Computed values

Crystal & Symmetry & Case & Theory & Result & experiment \\
\hline
ZnRhMg & Imma & - & r2SCAN meta-GGA & crystallographic density Dx 6.835 g cm⁻³; average nearest-neighbour interatomic distance 2.604 Å; cell parameter a 4.914 Å; unit-cell parameter b 5.622 Å; unit cell dimension c 6.775 Å; average distance from the Rh site to its 12 nearest neighbors 2.774 Å & - \\
LaCuOSe & P4/nmm & - & HSE06 hybrid DFT & crystallographic density Dx 6.766 g cm⁻³; average nearest-neighbour interatomic distance 2.447 Å; cell parameter a 4.059 Å; unit cell dimension c 8.863 Å; average distance from the Se site to its 4 nearest neighbors 2.524 Å & a = 4.067, c = 8.801 Å \\
Sr2PdZnN & P4/mmm & - & DFT (PBEsol) & crystallographic density Dx 5.757 g cm⁻³; average nearest-neighbour interatomic distance 2.453 Å; cell parameter a 5.241 Å; unit cell dimension c 3.791 Å; average distance from the Zn site to its 2 nearest neighbors 1.895 Å & - \\
SC16 GaAs & - & ε_[001] = +3%, uniaxial & r2SCAN meta-GGA & crystallographic density Dx 5.593 g cm⁻³; average nearest-neighbour interatomic distance 2.420 Å; shortest As–neighbor distance in the first coordination shell 2.420 Å; longest As bond length in the first coordination shell 2.547 Å; average strain perpendicular to the loading direction -0.564 % & unstrained GaAs (F-43m): density 5.318 g/cm³ (298 K) \\